formula, symmetry, system, method, remark, result, experiment
Bi2Sb2STe5, -, "neutral Sb antisite on the Te site (Sb_Te) (site 1 of 5) in a sheet, 20 atoms per supercell, pure elements as reference", DFT-PBEsol, -, E_f 1.10 eV, -
Hf3GeCN, No. 164, -, DFT-r2SCAN, -, unit-cell parameter a 3.252 angstrom; c-axis length 18.75 angstrom, -
LaYCo2, No. 5, -, DFT (LDA), -, electronic DOS in a window of about ±0.4 eV centered on the Fermi energy 1.281 states/eV per atom, -
PdWP2, P63/mmc, "Se substituting for P, 1 in 16", SevenNet-0 (machine-learned potential), -, energy of substitution 0.38 eV, -
TiFePd4, Cmmm, "neutral Ti vacancy, 36-atom cell, from the pure elements", r2SCAN+rVV10, doubtful: it includes the strain energy of another functional's geometry, E_f 3.33 eV, -
YCu6O8, No. 225, "O-site N (N_O), sublattice concentration 1/32", SevenNet-l3i5 (machine-learned potential), -, energy of substitution 3.45 eV, -
USi2, No. 141, -, MACE-MPA-0 (machine-learned potential), -, cell volume per atom 17.9 Å^3/atom, volume = 18.14 Å³/atom (diffraction)
YScIn2N4, No. 11, "Y-site Sr (Sr_Y), sublattice concentration 1/4", PET-OMat-S+D3(BJ) (machine-learned potential), -, energy of substitution 3.13 eV, -
Se, No. 63, -, PBEsol+D3(BJ), -, electronic DOS in a window of about ±0.2 eV centered on the Fermi energy 0.292 states/eV per atom, -
NbMo4, No. 87, "Nb-site Ta (Ta_Nb), sublattice concentration 1/5", DFT-PBEsol, -, energy of substitution -0.15 eV, -
In5Al3As8, No. 6, "neutral In monovacancy (V_In) (site 2 of 5), 32 atoms per supercell", DFT-PBEsol, "doubtful: the moment doesn't fit the electron count, so bands are partly filled on this k-mesh", total spin magnetic moment of the cell 0.763 Bohr magnetons; maximum site-projected spin moment 0.207 Bohr magnetons, -
WRuNi2, No. 139, "(100)-oriented surface, film 5.4 angstroms in thickness", DFT-r2SCAN, -, electronic DOS in a window of about ±0.2 eV centered on the Fermi energy 1.295 states/eV per atom, -